Calculated properties

Within DFT-PBEsol, epsilon-Cu3Sn (Pmmn) is found to have a B_0 of 129 GPa. In the lab, it shows a bulk modulus of 113.8 GPa (ultrasonic pulse-echo).

Within DFT-r2SCAN, MnFe14Ga (Cmmm) is found to have a magnetization M of 2.48 μB per atom.